GFN1-xTB (tight binding) gives a two-dimensional (2D) nanosheet of MoSe2 (+1% uniaxial strain along the shortest lattice vector) (remark: without LO-TO splitting) a highest zone-center phonon of 301 cm-1.

PW91 predicts that NiAs-type NiTe (P63/mmc, no. 194) (under biaxial strain of -1.5% in the (0001) plane) has a density of states within about 0.2 eV of the Fermi level of 0.622 states/eV per atom, a mean Fermi velocity of 4.813 10⁵ m/s, an energy relative to the unstrained cell of 4.806 meV/atom and a mean in-plane stress, positive in tension of -2.724 GPa.

PBEsol+D3(BJ) predicts that wurtzite CdSe (P63mc) (+1% uniaxial strain along [0001], other dimensions held) has an energy relative to the unstrained cell of 0.775 meV/atom and a uniaxial stress, positive in tension of 0.901 GPa.

DFT-LDA predicts that perovskite RbMnF3 (+1% [110] uniaxial strain) has a volume of 14.1 Å³/atom.

PBE+U gives Cs3LuV2O8 (P-3m1) a formation energy of -2.73 eV/atom.

PET-MAD-S 1.6+D3(BJ) (machine-learned potential) gives 2H-SiC (P63mc) (started as wurtzite) an energy relative to the R3m structure of 10.55 meV/atom.

GGA-PBE predicts that AuAsP2O7 (C2) has a volume of 13.5 Å³/atom.

rigid-ion Morse (force field) predicts that Ba2TiSnO6 (P4mm, no. 99) (remark: doubtful) has a volume of 13.4 Å³/atom.

DFT-LDA predicts that dyscrasite (Ag3Sb) (Pmm2, no. 25) has a volume of 18.6 Å³/atom. Measurements on it find a volume of 18.93 Å³/atom (diffraction).

GGA-PBE gives Mg4Sn3SiAs8 (P3m1, no. 156) a lowest optical phonon at the zone centre (negative if imaginary) of 31.98 cm⁻¹.

r²SCAN predicts that TiMo2SnTe8 (C2/m, no. 12) has a volume of 29.4 Å³/atom.

rev-vdW-DF2 predicts that Pb2CGe (P-4m2, no. 115) has a bulk modulus of 47 GPa.

GGA-PBE predicts that Ho7Cr4Sn13 (Pm) has a formation energy of -0.30 eV/atom.

GGA-PBE predicts that Cd3SeTe2 (Imm2, no. 44) (under biaxial strain of +1.5% in the (001) plane) has a calculated smallest direct gap of 0.398 eV.

SCAN gives HfN (P63/mmc, no. 194) a formation energy of -1.95 eV/atom. In experiments on HfN (B1, Fm-3m), the formation enthalpy is -88.2 kcal/mol (298 K).

GFN1-xTB (tight binding) gives zinc blende GaN (F-43m, no. 216) (3 GPa) a volume of 12.5 Å³/atom. Measurements on GaN (P63mc) at ambient pressure find a volume of 11.52 Å³/atom (diffraction).